1T-HfS2: theory against experiment

Static dielectric constant: calculated: HSE06+D3 23.4; PBE+D3(BJ) 30.07; r2SCAN+rVV10 25.2; r2SCAN+D3(BJ)-ATM 25.23; r2SCAN 24.1; r2SCAN and r2SCAN+rVV10 25.2 | measured: 20.5 (CdI2 type, in the basal plane, 298 K, from oscillator fit to reflectance, infrared reflectance); 23.1 (CdI2 type, in the basal plane, 298 K, infrared reflectance)
Density: calculated: optB86b-vdW 6.08 g/cm³; r2SCAN+D3(BJ) 6.054 g/cm³; r2SCAN+D4 5.89 g/cm³; PBE+D3(BJ) 6.229 g/cm³; rev-vdW-DF2 6.08 g/cm³; HSE06+D3 6.32 g/cm³; r2SCAN+rVV10 6 g/cm³; vdW-DF3-opt2 6.14 g/cm³; vdW-DF-cx 6.18 g/cm³ | measured: 6.03 g/cm³
Lattice constant a: calculated: rev-vdW-DF2 3.613 Å; PBE+D3(BJ) 3.605 Å; rVV10 3.668 Å; r2SCAN+rVV10 3.63 Å; r2SCAN+D3(BJ) 3.62 Å; HSE06+D3 3.616 Å | measured: 3.625 Å (CdI2 type); 3.622 Å (C6); 3.629 Å (single crystal, 290 K, single-crystal X-ray diffraction); 3.64 Å (hexagonal)
Lattice constant c: calculated: rVV10 5.853 Å; r2SCAN+D3(BJ) 5.864 Å; rev-vdW-DF2 5.827 Å; PBE+D3(BJ) 5.756 Å; r2SCAN+rVV10 5.88 Å; HSE06+D3 6.023 Å | measured: 5.84 Å (hexagonal)
Highest zone-center phonon (calculated without LO-TO splitting): calculated: PET-OMat-S+D3(BJ) (machine-learned potential) 334.3 cm⁻¹; HSE06+D3 336 cm⁻¹; LDA 335.5 cm⁻¹; optB88-vdW 328.6 cm⁻¹; rVV10 321.5 cm⁻¹; r2SCAN+D3(BJ)-ATM 334.1 cm⁻¹; r2SCAN+D3(BJ) 338.8 cm⁻¹; vdW-DF2 316.6 cm⁻¹; MACE-MPA-0+D3(BJ) (machine-learned potential) 333.6 cm⁻¹; PET-MAD-S 1.6+D3(BJ) (machine-learned potential) 323.6 cm⁻¹; r2SCAN+rVV10 335 cm⁻¹; PBE+D3(BJ) 333.3 cm⁻¹; PET-OMAD-S+D3(BJ) (machine-learned potential) 336.6 cm⁻¹; rev-vdW-DF2 328.1 cm⁻¹ | measured: 340.2 cm⁻¹ (1T, 300 K, Raman scattering)
Band gap: calculated: GW (G0W0 from HSE06) 2.18 eV; PBE 0.85 eV; PBEsol 0.75 eV; BEEF-vdW 1.35 eV; CAM-B3LYP 4.53 eV; vdW-DF3-opt2 0.85 eV; LDA 0.67 eV; HSE06 1.71 eV; r2SCAN+D4 1.43 eV; LAK 1.40 eV; optB88-vdW 1.08 eV; mBJ 1.61 eV; GAM 1.38 eV; GW (G0W0 from r2SCAN) 2.18 eV | measured: 1.96 eV; 1.9 eV
Bulk modulus: calculated: PET-OMAD-S+D3(BJ) (machine-learned potential) 49.49 GPa; r2SCAN+rVV10 39 GPa; PET-MAD-S 1.6+D3(BJ) (machine-learned potential) 36.61 GPa; r2SCAN+D4 34 GPa; PET-OMat-S+D3(BJ) (machine-learned potential) 42.24 GPa; vdW-DF-C09 45.51 GPa; vdW-DF-cx 38.79 GPa; LDA 44.57 GPa; BEEF-vdW 28.85 GPa; SevenNet-l3i5+D3(BJ) (machine-learned potential) 45.99 GPa; PBE+D3(BJ) 40.05 GPa; rev-vdW-DF2 38.84 GPa; optB88-vdW 40.93 GPa; r2SCAN+D3(BJ) 39.5 GPa | measured: 31.9 GPa
Electronic dielectric constant: calculated: HSE06+D3 7.39; PBE+D3(BJ) 9.033; r2SCAN with independent particles and HSE06's gap 7.56; HSE06, on the structure from r2SCAN+rVV10 6.87; LDA 9.72; r2SCAN+rVV10 shifted to the HSE06 gap 7.59; r2SCAN+rVV10 and r2SCAN 7.49; r2SCAN and r2SCAN+rVV10 7.49; r2SCAN+D3(BJ)-ATM 7.39; HSE06 6.87; r2SCAN 7.5 | measured: 6.2 (in the basal plane); 6.3 (in the basal plane, FTIR micro-reflectance)